Simulation summary

B2 NiTi; rev-vdW-DF2; lattice constant a: 2.988 Å [experiment: a = 3.019 Å (CsCl type)]
tetragonal FHg (space group I4/mmm); optB86b-vdW; computed band gap: 1.6 eV
vacancy-ordered double perovskite Br6Cs2Sn; PBE0; computed least direct gap: 3.43 eV
KInSe2 (space group C2/c), on the r2SCAN+rVV10 structure; DD-r2SCANH with spin-orbit coupling; computed band gap: 3.2 eV [experiment: KInSe2 (C2/c): optical gap 2.71 eV (at an unstated temperature, from a Tauc plot of absorption, on a film)]
BaHgS2 (space group Pmc21); rVV10; computed least direct gap: 1.11 eV
D88 Si3Ti5; OFR2; bulk modulus: 149 GPa [experiment: bulk modulus 140 GPa (single crystal, Hill average of elastic constants measured by resonance)]
cubic SrF2 (space group Fm-3m); HSEsol (remark: without LO-TO splitting); highest zone-center phonon: 290 cm-1 [experiment: highest zone-centre phonon 383 cm⁻¹ (fluorite, 300 K)]
GdPt2 (space group Fd-3m); r2SCAN+D3; lattice constant a: 7.636 Å [experiment: a = 7.635 Å (MgCu2 type, X-ray diffraction)]
hexagonal InGaO3 (space group P63/mmc); r2SCANh; computed least direct gap: 3.39 eV [experiment: InGaO3 (β-Ga2O3 type, C2/m): band gap 3.3 eV (approximate)]
cubic CoF3K; HSE06+D3 (remark: the highest polar mode's); TO phonon at Γ: 441 cm⁻¹
cubic CrN; PET-OMat, harmonic, on a structure that the potential relaxed and DFT didn't (remark: without LO-TO splitting); highest zone-center phonon: 190 cm-1 [experiment: CrN (Fm-3m): highest zone-centre phonon 403 cm⁻¹ (film, 300 K, far-infrared ellipsometry)]
cubic O3Y2, based on the r2SCAN crystal structure; G0W0 and the Bethe-Salpeter equation, for the lowest exciton, which may be dark or indirect; computed optical gap: 5.74 eV [experiment: band gap 5.6 eV (cubic)]